First-principles data

- CuCo3Mo2 (P-6m2): r2SCAN-L density of states within about 0.2 eV of the Fermi energy 0.960 states/eV per atom, degree of spin polarisation around EF -17.94 %, largest on-site spin moment 1.306 Bohr magnetons
- NbTaIn2O8 (P2): r²SCAN cell volume per atom 12.1 A^3/atom
- AlZnScO4 (Imma), same cell size and shape as ScZnGaO4: evGW0@r2SCAN calculated energy band gap 5.61 eV
- LaTiAu2Zn (I-4m2): GGA-PBEsol ΔHf -0.48 eV/atom
- solid hydrogen peroxide (HO) (P41212), biaxially strained by +0.8% in the (110) plane: DFT-LDA softest optical mode frequency at q = 0 (negative if unstable) 128.9 1/cm
- PbSn2Ca3Te6 (C2/m): r²SCAN softest optical mode frequency at q = 0 (negative if unstable) -35.14 1/cm
- CdAg2GeTe2Se2 (C2), biaxially strained by +1.5% in the (100) plane: r²SCAN softest optical mode frequency at q = 0 (negative if unstable) 28.50 1/cm
- Al3GaAs2PSb (Pm), biaxially strained by -1% in the (001) plane: HSE cell length a 6.977 angstrom, unit-cell parameter b 4.025 angstrom, unit-cell edge length c 7.078 angstrom, ρ 4.010 g/cm³, average nearest-neighbor distance 2.440 angstrom, minimum first-shell distance around As 2.440 angstrom
- Sn2PbSi (I-42d): SG4 density of states within about 0.4 eV of the Fermi energy 0.125 states/eV per atom
- Sr2LiAsO (P4/mmm): SG4 (remark: without LO-TO splitting) highest phonon wavenumber at q = 0 (without LO–TO splitting) 344 1/cm
- TaGe2 (P6222): PBEsol+SOC density of states within about 0.2 eV of the Fermi energy 0.372 states/eV per atom
- Cu4LaCa (Imm2), same cell size and shape as CaLaAu4: PET-OMat-S (machine-learned potential) (remark: without LO-TO splitting) highest phonon wavenumber at q = 0 (without LO–TO splitting) 159 1/cm
- Sr2MgTeO6 (C2/m), on the lattice of Sr2PdTeO6: LC-ωPBE+SOC calculated energy band gap 9.19 eV
- PtS (P42/m): PET-MAD-S 1.6 (machine-learned potential) cell volume per atom 17.2 A^3/atom [expt.: PtS (P42/mmc): volume = 18.36 Å³/atom (diffraction)]
- BiInCu (P63mc), same cell size and shape as AuInBi: GGA-PBEsol density of states within about 0.2 eV of the Fermi energy 0.513 states/eV per atom
- YInSc2Al2N6 (Cm), +4.5% shear strain between [001] and [010]: r²SCAN E_strain 11.93 meV/atom, τ_shear 7.616 GPa
- Al2GaSb3 (P3m1): GGA-PBEsol (remark: without LO-TO splitting) highest phonon wavenumber at q = 0 (without LO–TO splitting) 322 1/cm
- ScSi2 (Cmcm): GGA-PBEsol density of states within about 0.2 eV of the Fermi energy 0.357 states/eV per atom
- BiZn2Ba2SbF2 (P4mm): DFT-LDA (remark: doubtful: it includes the strain energy of another functional's geometry) ΔHf -1.82 eV/atom
- AlCdSbSe (R3m): r²SCAN (remark: without LO-TO splitting) highest phonon wavenumber at q = 0 (without LO–TO splitting) 341 1/cm
- RbCO3 (R-3c), biaxially strained by -3.6% in the (11-20) plane: PET-OMat-S (machine-learned potential) (remark: doubtful: the result may have an error that comes from the set-up or the analysis; without LO-TO splitting) highest phonon wavenumber at q = 0 (without LO–TO splitting) 1374 1/cm
- spinel Al2MgSe4: r2SCAN0 calculated smallest direct gap 3.626 eV
- Nb2TiCN2 (I4/mmm): GGA-PBEsol ΔHf -1.19 eV/atom
- BeMgCd2S2Se2 (Pm): GGA-PBEsol hole eff. mass (directional harmonic avg.) 0.437 m₀, G_Hill 20.72 GPa, Hill Young's modulus EH 55.66 GPa, ω_max(Γ) of the simulation cell 532.0 1/cm, ΔH_mix relative to CdBeSSe (Pmn21) and CdMgSSe (Pmn21) 18.00 meV/atom, Voigt-Reuss-Hill Poisson ratio ν_VRH 0.343